Simulation summary

Crystal	Space group	System	Functional	Remark	V/N [Å^3/atom]	experiment
ordered Hf₀.₈Ti₀.₂C	Immm	+0.8% biaxial strain parallel to (100)	DFT-r2SCAN	-	12.2	-
In₂Sc₅N₇	R-3m	-	DFT-PBE	-	12.0	-
PtFeLaGe₂	I-4m2	+3% biaxial strain parallel to (001)	DFT-PBE	-	19.7	-
NbSiC₂	P3m1	pressure: 8 GPa	PET-OMAD-S (machine-learned potential)	-	11.7	-
In2CuP	Cmcm	-	PET-OMat-S (machine-learned potential)	-	21.9	-
ordered Ge₀.₅Si₀.₅O₂	Imm2	pressure: 7.5 GPa	DFT-PBE	-	15.8	-
ordered Mg₀.₂Zn₀.₈S	R3m	+3% biaxial strain parallel to (0001)	PET-OMat-S (machine-learned potential)	-	21.6	-
In₂Sc₂YN₅	Imm2	-	DFT-r2SCAN	-	12.6	-
MnSi	P63/mmc	started as wurtzite	DFT (LDA)	doubtful	15.0	MnSi (P213): volume 11.82 Å³/atom (diffraction)
LaSc₂	Fd-3m	-	PET-OMAD-S (machine-learned potential)	-	29.3	-
ZrCoTlF₇	Cmcm	-	PBE+U	-	15.1	-
chalcopyrite copper aluminum selenide	-	-	DFT (LDA)	-	20.9	volume 21.54 Å³/atom (diffraction)